Pt7CdSi2 [I4/mmm, tetragonal] / r2SCAN with the coupling to phonons / electronic heat capacity coefficient γ_el (r2SCAN functional) 10.70 mJ/(mol K²)
cubic BAs [F-43m, cubic] / a calculation of effective masses (r2SCAN on HSE06's structure, without spin-orbit coupling) / DOS effective mass of electrons m_de 1.21 m_e / DOS effective mass m_d* for holes 0.97 m_e / average hole effective mass 0.28 m_e / smallest vertical gap to the next band up among states near the conduction band edge 0.48 eV / electron effective mass in the lightest direction 0.30 m_e / electron effective mass in the heaviest direction 0.30 m_e
Fe8Zn [I4/mmm, tetragonal] / r2SCAN / formation energy 0.01 eV atom⁻¹
Tl2MgSnTe4 [I-42m, tetragonal] / r2SCAN+rVV10 / incompressibility 26 GPa
GaAlTe3 [Cc, monoclinic] / HSE06 / theoretical smallest direct band-gap energy E_g,dir 1.84 eV
CaO / G0W0 with the Bethe-Salpeter equation (from r2SCAN) (remark: estimated for the indirect exciton, with the direct one at 6.36 eV) / theoretical E_g^opt (G0W0+BSE) 5.91 eV [lab value: band gap = 7.0 eV (NaCl type, approximate value)]
Sc3TaCo4 [P4/mmm] / r2SCAN (remark: the magnetic order is undecided) / net magnetic moment μ 0.28 μ_B/atom
Ba2Zn6Ge3 [P-62m] / r2SCAN / theoretical band-gap energy 0.00 eV
Heusler Cu2ZrAl / r2SCAN, for the best-conducting or the mean polarisation (remark: above a zero of ε1 at 1.06 eV that is too damped to count) / first plasmon energy E_p (best-conducting or mean polarisation) 14.85 eV
KPd2O3 [R-3m, rhombohedral] / HSE06 / theoretical band-gap energy 1.82 eV
pyrite PtP2 / r2SCAN / net magnetic moment μ 0.00 μ_B/atom
K2SnAs2S6 [P-3] / r2SCAN+rVV10 / volume per atom 25.2 Å3/atom [lab value: volume = 25.59 Å³/atom (293 K, diffraction)]
ordered CdTe0.75S0.25 [Pmm2, orthorhombic] / phonons at Γ and the response to a field (r2SCAN+rVV10) / static dielectric constant ε_s (AMSET input) 10.5 / effective phonon energy for polar optical scattering 24 meV
Ag2HgGeO4 [Fmm2, orthorhombic] / r2SCAN / visible light transmittance of a film 10 nm thick 81 % / −Re(ε)/Im(ε) at a wavelength of 633 nm 0.00 / optical reflectivity at a wavelength of 633 nm 15 % / reflectance difference between polarizations at 633 nm 1 points / CIELAB a* − b* 1.7
Sc8C2N3 [C2/m, monoclinic] / PBEsol / net magnetic moment μ 0.00 μ_B/atom
CaAl2O4 [Cmcm, orthorhombic] / DD-r2SCANH / theoretical band-gap energy 8.05 eV
Zr3Tc2Zn [P4/mmm] / r2SCAN / volume per atom 18.0 Å3/atom
BaPdBi [P-6m2, hexagonal] / r2SCAN / mass density 7.89 g cm⁻³ / energy relative to competing phases -21 meV atom⁻¹ / cohesion energy 3.66 eV atom⁻¹ / density of states at the Fermi energy 0.68 per eV per atom
wurtz-kesterite Li2ZnGeSe4 / r2SCAN / lattice thermal conductivity κ_a at 300 K from r2SCAN BTE calculations 4.69 W/m-K / lattice thermal conductivity along the b axis at 300 K (BTE, r2SCAN) 4.24 W/m-K / c-axis phonon thermal conductivity κ_ph at T = 300 K (Boltzmann transport equation, r²SCAN meta-GGA) 4.35 W/m-K / mean free path above which phonons carry half of the heat at 300 K (Boltzmann transport, r²SCAN) 88.7 nm / κ_L (avg., isotopically pure, 300 K, r2SCAN-BTE) 4.41 W/m-K / relative weight of four-phonon processes in the scattering of heat-conducting phonons at 300 K (r2SCAN Boltzmann transport) 11.7 %
AuGaTeSe [Cc, monoclinic] / r2SCAN+rVV10 / volume per atom 26.5 Å3/atom
La2YO3 [P-3m1, trigonal] / r2SCAN / net magnetic moment μ 0.00 μ_B/atom
K2Sb4S7 [C2/c, monoclinic] / AMSET without the carriers' screening of phonons (r2SCAN's bands fitted to HSE06's, with spin-orbit coupling) / AMSET electron drift mobility at T = 600 K 6 cm²/(V s) / AMSET power factor at 600 K and optimal electron doping 5.1 μW/(cm K²) / AMSET-predicted Seebeck coefficient α at 600 K for 10¹⁹ cm⁻³ electron doping -425 μV K⁻¹ / peak n-type ZT at 600 K with an assumed lattice thermal conductivity 0.27 / μ_e (AMSET, 600 K, second-best axis) 5 cm²/(V s) / polar optical phonon scattering rate of electrons in the pure crystal at 600 K 368.3 per ps
CuPdO2 [Pmna, orthorhombic], gap: own, wavelength: 365, period: 100, width: 30, height: 150 / r2SCAN, with independent particles / refractive index n of the film at 365 nm 2.45 / extinction coefficient κ of the film at a wavelength of 365 nm 1.46
Pd5GeSb [P4/mmm, tetragonal] / r2SCAN / formation energy -0.45 eV atom⁻¹